Simulation summary

When the Ge<sub>Ga</sub> defect (9-fold site) in Ga1 Mg2 (P31c) (1 out of 18) is calculated with DFT (r2SCAN) (remark: doubtful: the cells may differ in a second way, such as a distortion that only some of them made, so their differences needn't come from the stated change), the density of states within about 0.4 eV of the Fermi level is 0.300 states/eV per atom.
We ran DFT (r2SCAN) on Co1 Sc2 Si2(100) surface (P4/mbm) (15.2 Å thick) and found that its work function is 3.5 eV.
When Mg2 Pd3 Pt1(100) surface (Cmmm) (6.0 Å thick) is calculated with DFT (r2SCAN), the calculated band gap is 0.0 eV.
We ran DFT (PBEsol) on Na2 S1 Se3 Sn1 Zn1 (Cm) (remark: doubtful: the gap is so narrow that the bands may be inverted) and found that its hole mass (harmonic mean over directions) is 0.879 m_e.
When SnPO<sub>3</sub>F (stannous monofluorophosphate) (P2<sub>1</sub>/c) is calculated with vdW-DF-cx, the volume is 14 Å³ per atom. Experiment gives it a volume of 14.88 Å³/atom (diffraction).
When the Ti<sub>Y</sub> defect (next to 3 Ca, 12 Mg and 1 Y) in Ca1 Mg8 Y3 (P3m1) (1 out of 9) is calculated with DFT (r2SCAN) (remark: doubtful), the lattice constant a is 6.073 Å, the mean distance from the doped site to its 16 nearest neighbours is 3.559 Å and the change in volume per atom is -1.246 %.
We ran hybrid DFT (HSE06) on the Sb<sub>Au</sub><sup>0</sup> defect in Au1 Ni3 Sb8 (R-3) (48 atoms/cell) and found that its density of states within about 0.4 eV of the Fermi level is 0.330 states/eV per atom.
We ran MACE-MPA-0 (machine-learned potential) on the O<sub>N</sub> defect (site 1 of 2) in C1 N2 Ta3 (P-6m2) (1 out of 16) and found that its substitution energy is -0.6 eV.